crystal  symmetry  case  theory  remark  result  experiment
Li2C3  No. 12  -  rev-vdW-DF2  -  DOS near EF (about ±0.2 eV) 0.146 states/eV per atom  -
PtNi3GeSi3  No. 6  uniaxial strain ε = -1.5% along [100]  PBE  -  computed electronic band gap 0.00 eV  -
ZnBi2O6  No. 136  +1% isotropic strain within the (001) plane  LAK  -  mean atomic volume 13.4 Å³ per atom  -
InGa4N5  Imm2  -  PBE  doubtful  harmonic average of the effective mass of holes over crystal directions 0.292 m0  -
BiRuO3  No. 161  -  CHGNet 0.3.0 (machine-learned potential)  doubtful: it relaxed to a cell whose proportions differ from the given one's by over 8%  arithmetic mean of the Voigt and Reuss shear moduli 22.31 GPa; modulus of elasticity (Hill average) 63.21 GPa; elastic constant C11 185.3 GPa; elastic constant C12 151.2 GPa; elastic constant C13 101.4 GPa; elastic constant C33 125.3 GPa  -
C  Fd-3m  -1% uniaxial strain along [110]  Tersoff (force field)  -  mean atomic volume 5.6 Å³ per atom  unstrained C (Fd-3m): volume 5.67 Å³/atom (293 K, diffraction)
WSTe  No. 186  -  PBEsol  -  computed direct band gap 1.442 eV  -
SnSi5C6  P31m  -  r2SCAN  -  lowest optical phonon frequency at Γ (imaginary shown as negative) 197.5 1/cm  -
Sc2Te3  -  two-dimensional crystal, +2% uniaxial strain along the shortest lattice vector  PET-MAD-S 1.6 (machine-learned potential)  -  E_strained − E_unstrained 2.538 meV/atom; uniaxial stress (tension positive) 1.335 N/m  -
ordered W0.5Mo0.5O3  No. 85  +1% isotropic strain within the (001) plane  PBE  -  mean atomic volume 14.4 Å³ per atom  -
ordered FeSe0.5Te0.5  No. 187  -  r2SCAN  -  DOS near EF (about ±0.2 eV) 0.872 states/eV per atom; Fermi-surface average of vF 3.157 10⁵ m/s; spin polarisation near the Fermi level -40.37 %; largest atomic spin magnetic moment 2.797 Bohr magnetons  -
V2WMoS8  P-6m2  -1% biaxial strain in the (0001) plane  PBE+D3(BJ)  -  cell length a 3.113 angstrom; c-axis length 23.75 angstrom; crystal density 5.316 g cm⁻³; mean NN distance 2.364 angstrom; minimum first-shell distance around W 2.398 angstrom; first-shell W bond distance (max.) 2.398 angstrom  -
Ta6AsP5  No. 189  -  PBE  -  DOS near EF (about ±0.4 eV) 0.336 states/eV per atom  -
wurtzite CdSe  -  uniaxial strain ε = +1% along [0001]  rev-vdW-DF2  -  mean atomic volume 29.9 Å³ per atom  unstrained CdSe (P63mc): volume 28.05 Å³/atom (diffraction)
TaW  Cmmm  -  CHGNet 0.3.0 (machine-learned potential)  -  lowest optical phonon frequency at Γ (imaginary shown as negative) 35.07 1/cm  -
AlBP2  No. 187  -  LDA  doubtful: the gap is so narrow that the bands may be crossed or inverted  computed electronic band gap 0.09 eV  -
AlVGe2  R3m  -  revPBE  doubtful  DOS near EF (about ±0.2 eV) 0.665 states/eV per atom  -
Li2Mn3TaO8  R-3m  -  PBE+U  -  mean atomic volume 11.4 Å³ per atom  -
Pr2O3  No. 164  +3% strain along the [1-100] axis, no transverse cell relaxation  PBEsol  -  mean NN distance 2.365 angstrom; minimum first-shell distance around Pr 2.304 angstrom; first-shell Pr bond distance (max.) 2.685 angstrom  -
InAlO3  No. 160  -  vdW-DF  doubtful: it includes the strain energy of another functional's geometry  formation energy -2.06 eV per atom  -
Al3Ta2N3O4  No. 119  -  PBE  doubtful: it includes the strain energy of another functional's geometry  formation energy -1.44 eV per atom  -
ordered Ge2.5Si0.5N4  No. 6  +1.2% [010]/[001] shear strain  CHGNet 0.3.0 (machine-learned potential)  -  E_strained − E_unstrained 0.156 meV/atom; tangential stress 0.354 GPa  -
GaAlP2  P-4m2  on the lattice of GaAlAs2  PBEsol  -  εs 13.1  -
rutile SnO2  No. 136  -  PBEsol  -  formation energy -1.54 eV per atom  formation enthalpy -577.6 kJ/mol, or -1.995 eV/atom (tetragonal, 298.15 K)